Computed values

LiNbO3-type nickel(II) titanate by optB88-vdW (remark: not the ground state) -> total magnetic moment per atom 0.40 μ_B/atom; vs measured: NiTiO3 (R-3): saturation moment per atom 0.446 μB (in a saturating field, 1.5 K, pulsed-field magnetisation)